## (100)-oriented intermetallic Sc2RuIn surface in P4/mmm, No. 123, terminated by 2 Sc over RuIn
r2SCAN meta-GGA results
work function: 3.04 eV

## zirconium antimonide Zr5Sb3 in Pnma, No. 62, (100) slab, terminated by 2 Zr over Sb
r2SCAN meta-GGA results
work function: 3.84 eV

## Cu10Sn3 in P63/m, (10-11) surface, ending in 2 Cu over Cu
r2SCAN meta-GGA results
work function: 4.39 eV

## lanthanum ruthenium phosphide La5Ru19P12 in P-62m, No. 189, (11-20) slab, terminated by 2 P over Ru
r2SCAN meta-GGA results
work function: 3.62 eV

## (110)-oriented L12 Rh3Zr surface, terminated by half a layer of Rh over ZrRh
r2SCAN meta-GGA results
work function: 4.19 eV

## (10-11)-oriented CaCu5-type Cu5Sr surface, terminated by half a layer of Cu over Cu and SrCu2
r2SCAN meta-GGA results
work function: 3.65 eV

## scandium titanium nitride ScTi4N5 in Immm, No. 71, (011) slab, terminated by N over Ti, N, Ti, N, Ti, N and Ti
r2SCAN meta-GGA results
work function: 3.84 eV

## (110)-oriented clathrate-II Na2CsSi17 surface, terminated by Si over 3 Si
r2SCAN meta-GGA results
work function: 3.89 eV

## Ru2B3 in P63/mmc, (0001) surface, ending in half a plane of B over Ru, B and B
r2SCAN meta-GGA results
work function: 5.43 eV

## Zr8Co2IrCu in C222, (010) surface, ending in 4 Zr over 2 Zr
r2SCAN meta-GGA results
work function: 3.46 eV

## TiGe2 (titanium digermanide) in Cmcm, No. 63, (010) slab, terminated by Ge over Ti
r2SCAN meta-GGA results
work function: 4.24 eV

## (100)-oriented NbSiP surface in P4/nmm, No. 129, terminated by half a layer of NbSiP over NbSiP
r2SCAN meta-GGA results
work function: 4.75 eV

## Y5Zn4Al in P4/mmm, (001) surface, ending in Y over Zn, Y and Al
r2SCAN meta-GGA results
work function: 3.09 eV

## CuAsO3 in R-3, (10-11) surface, ending in O over As
r2SCAN meta-GGA results
work function: 5.87 eV

## (100)-oriented intermetallic Co5Sn7 surface in I4mm, No. 107, terminated by 2 Sn over Co
r2SCAN meta-GGA results
work function: 4.39 eV

## (001)-oriented intermetallic FeCo3Ga4 surface in P4/mmm, No. 123, terminated by half a layer of Fe over Ga
r2SCAN meta-GGA results
work function: 4.01 eV

## GdPtP in P-6m2, (10-10) surface, ending in P over Gd
r2SCAN meta-GGA results
work function: 4.88 eV

## (110)-oriented cubic trivanadium silicide surface, terminated by V over V and V
r2SCAN meta-GGA results
work function: 3.76 eV
observed: V3Si (A15 (beta-tungsten structure), Pm-3n): work function 4.4 eV ((001) face, previous measurement quoted)

## Zr (zirconium) in P63/mmc, No. 194, (0001) slab, terminated by Zr over Zr
r2SCAN meta-GGA results
work function: 4.27 eV
observed: Zr (phase not stated): work function 4.12 eV (thermal work function, thermionic)

## LaZn2AlGe in P4/nmm, (001) surface, ending in Zn over 2 Al
r2SCAN meta-GGA results
work function: 4.03 eV

## zirconium tin sulfide Zr5Sn3S in P63/mcm, No. 193, (0001) slab, terminated by ZrS (out of Zr2S) over Zr3Sn3
r2SCAN meta-GGA results
work function: 3.63 eV

## (011)-oriented intermetallic BaMgInAl2 surface in Imm2, No. 44, terminated by half a layer of Ba over Al
r2SCAN meta-GGA results
work function: 2.52 eV

## (10-11)-oriented V2CAs MAX phase surface, terminated by As over V and C
r2SCAN meta-GGA results
work function: 4.73 eV

## Hf2Ru3Sb2 in R3m, (01-12) surface, ending in Ru over 2 Hf
r2SCAN meta-GGA results
work function: 3.96 eV

## (001)-oriented intermetallic LaNi3In6 surface in Pmmn, No. 59, terminated by half a layer of La over 2 In
r2SCAN meta-GGA results
work function: 3.40 eV

## niobium oxide Nb6O in C2/m, No. 12, (010) slab, terminated by half a layer of Nb2O over 2 Nb
r2SCAN meta-GGA results
work function: 3.58 eV

## Ca2Pt4P3 in I-4m2, (101) surface, ending in half a plane of Ca over Pt, Ca and P
r2SCAN meta-GGA results
work function: 3.49 eV

## (100)-oriented A15 triniobium aluminide surface in Pm-3n, No. 223, terminated by half a layer of Nb over Nb2Al
r2SCAN meta-GGA results
work function: 3.87 eV

## (10-10)-oriented intermetallic CaPt3Ga2 surface in P6/mmm, No. 191, terminated by half a layer of CaPt over Ga
r2SCAN meta-GGA results
work function: 3.37 eV

## lanthanum platinum gallium germanide LaPtGa2Ge in I4mm, No. 107, (101) slab, terminated by La over Ga
r2SCAN meta-GGA results
work function: 2.42 eV

## La3TlC in Pm-3m, (111) surface, ending in half a plane of C over La3Tl
r2SCAN meta-GGA results
work function: 2.90 eV

## (010)-oriented WNb3Se2S6 surface in Imm2, No. 44, terminated by Se over S
r2SCAN+rVV10 results
work function: 5.80 eV